First-principles data

Q: What does r2SCAN give for Sn₃TiS₈ (space group R3̄m) (+1% uniaxial strain along [1-100])?
A: The computed bandgap energy is 0.86 eV.

Q: What does PET-OMat-S (machine-learned potential) give for lanthanum zirconate (space group Fd3̄m) (+1% uniaxial strain along [111])?
A: The average volume per atom is 14.6 Å³ per atom.
When unstrained La2Zr2O7 (Fd-3m) is measured, the volume is 14.35 Å³/atom (diffraction).